DFT results

ordered Zr0.5Ti0.5As [R3m], neutral arsenic-on-zirconium antisite defect, 28-atom supercell by GAM → density of states within about 0.4 eV of the Fermi level 0.364 states/eV per atom
P2TiW [P-3m1], molybdenum at the tungsten position, 1 in every 9 substituted by AM05 (remark: doubtful: it includes the strain energy of another functional's geometry) → substitution energy -0.4 eV
ordered AgZnIn0.5Ga0.5 [Pm] by BEEF-vdW → volume 19 Å³ per atom
copper indium telluride (CuInTe2) [I-42d], arsenic at the indium position, 1 in every 8 substituted by mTASK → computed widest gap near the Fermi level 0.731 eV, computed gap between filled and empty levels 0.731 eV; vs experimental value: undoped CuInTe2 (I-42d): band gap 0.95 eV
CuMgZr4 [P4/mmm], gold at the magnesium position, 1 in every 4 substituted by r2SCAN meta-GGA → density of states within about 0.4 eV of the Fermi level 0.805 states/eV per atom
Al3Au7La2 [P2/m], neutral boron in an interstitial position, supercell size: 24 atoms, reference: pure elements by HSE06 hybrid DFT (remark: doubtful: it includes the strain energy of another functional's geometry) → formation energy 2.0 eV
Nb2S8SnTi [Cm], sheet, 2L by r2SCAN meta-GGA → work function 5.9 eV
Al3LaO12Sr3Ta [Amm2], neutral vacant aluminum site (site 2 of 2), 40-atom supercell by DFT (PBEsol) → density of states within about 0.4 eV of the Fermi level 0.661 states/eV per atom